Simulation summary

cubic YbPt intermetallic (Pm3̄m), (111) in-plane biaxial strain of +1.2% by WC → mean Fermi velocity 0.348 10⁵ m/s
orthorhombic Ag₂CrSe₂F (Pmmn), AFM stacking of FM (010) layers by DFT-r2SCAN → density 6.707 g/cm³, mean distance to the nearest neighbour 2.502 Å
orthorhombic Si₅Ge₄Sn (Imm2) by DFT-r2SCAN → computed smallest direct gap 0.239 eV
1T-VSe₂ (P3̄m1) by r2SCAN+D3(BJ) → volume 20 Å³ per atom
triclinic Li₄Bi₂Al₂Se₃S₅ (P1) by DFT-r2SCAN (remark: doubtful: it includes the strain energy of another functional's geometry) → energy of formation -1.1 eV per atom
trigonal AgAu₂CuIn₂ intermetallic (P3m1) by DFT-PBEsol → volume 17 Å³ per atom
orthorhombic Ta₄AlGa intermetallic (Cmmm) by PET-OMat-S (machine-learned potential) → volume 17 Å³ per atom
trigonal CoPtF₆ (cobalt platinum fluoride) (P3̄1c) by SOGGA11 → computed band gap 0.4 eV
trigonal ReSn₃S₂Se₆ (P3m1) by r2SCAN-L (remark: doubtful: it includes the strain energy of another functional's geometry) → energy of formation -0.3 eV per atom
trigonal Sn₂TeS₆ (P3̄1m) by DFT (LDA) → computed smallest direct gap 1.352 eV
rhombohedral Co₂Cu₅Al intermetallic (R3̄m) by MACE-MPA-0 (machine-learned potential) → energy of formation 0.1 eV per atom
orthorhombic Ti₈SnGeN₄O₂ (Imm2) by r2SCAN+D3(BJ) → computed band gap 0.0 eV
orthorhombic Cs₄Pb₂Cl₄IBr₃ (Amm2) by DFT-r2SCAN (remark: doubtful) → extinction coefficient at 193 nm 0.651
SeO2 (Pmc21), +1.5% biaxial strain in the (100) plane, other dimensions held by r2SCAN+D3(BJ) → median energy of the optical transitions 7.227 eV, energy relative to the unstrained cell 0.513 meV/atom, mean in-plane stress, positive in tension 0.823 GPa
tetragonal BaSr₃Zr₄O₁₂ (barium strontium zirconium oxide) (P4̄2m), (001) in-plane biaxial strain of +0.5% by rigid-ion Morse (force field) → energy relative to the unstrained cell 0.720 meV/atom, mean in-plane stress, positive in tension 1.624 GPa
trigonal Ti₆O (titanium oxide) (P3̄1m), (112̄0) in-plane biaxial strain of -2.4% by DFT-r2SCAN (remark: doubtful) → energy relative to the unstrained cell 14.36 meV/atom
cubic RaCaScNbO₆ (F4̄3m) by MVS (remark: doubtful) → mean electron mass 0.67 electron masses
RbPaF6 (Cmme) by rVV10 → energy of formation -3.6 eV per atom
half-Heusler TiPtGe (F4̄3m), shear strain of +2.4% between the [001] and [110] directions by DFT-PBEsol → hole mass (harmonic mean over directions) 0.653 m_e, energy relative to the unstrained cell 2.653 meV/atom, shear stress 2.047 GPa
orthorhombic Cs₂ZnCl₃F₂ (Amm2), +1% [010] uniaxial strain by PET-OMAD-S (machine-learned potential) → volume 27 Å³ per atom
Hg2ZnSb2 (P3m1) by PET-MAD-S 1.6 (machine-learned potential) → volume 26 Å³ per atom
monoclinic AuCl₃ (gold chloride) (P2₁/c) by rMS-RPBEl → median energy of the optical transitions 4.746 eV
monoclinic CdMnS₂ (cadmium manganese sulfide) (Cm), (100) in-plane biaxial strain of +1% by DFT (LDA) → largest spin moment on one atom 3.928 μB
cubic UCo₄Sn intermetallic (F4̄3m) by PET-OMat-S (machine-learned potential) → volume 14 Å³ per atom
rhombohedral MgSc₂Te₄ (magnesium scandium telluride) (R3̄m) by r2SCAN+D3(BJ) → hole mass (harmonic mean over directions) 0.565 m_e, shear modulus (Hill average) 22.08 GPa, Young's modulus (Hill average) 54.17 GPa, elastic constant C11 82.63 GPa, elastic constant C12 19.61 GPa
monoclinic CoTiRhSe₄ (cobalt titanium rhodium selenide) (Cm) by BEEF-vdW (remark: doubtful: it includes the strain energy of another functional's geometry) → energy of formation -0.6 eV per atom
1T-SnSe₂ (P3̄m1) by r2SCAN+D3(BJ) → energy of formation -0.4 eV per atom [expt.: formation enthalpy -124.7 kJ/mol (298 K)]
C11b NbSi₂ (I4/mmm) by DFT-r2SCAN → bulk modulus 179 GPa [expt.: NbSi2 (P6222): bulk modulus 191.5 GPa (single crystal, resonant ultrasound spectroscopy)]
tetragonal WZnAl₂ intermetallic (I4̄m2) by DFT-r2SCAN → density 8.688 g/cm³, mean distance to the nearest neighbour 2.618 Å, lattice constant a 3.702 Å, lattice constant c 8.455 Å, shortest distance from W to another atom 2.618 Å
Cs3MnCl5 (I4/mcm) by PBEsol+SOC → net moment 0.6 μB per atom
trigonal Fe₇InAl₄ intermetallic (P3̄m1) by DFT-r2SCAN → volume 13 Å³ per atom
rhombohedral SnGe₃Si₁₀ (R3m), (0001) in-plane biaxial strain of +1% by PET-OMat-S (machine-learned potential) → energy relative to the unstrained cell 2.240 meV/atom, mean in-plane stress, positive in tension 1.617 GPa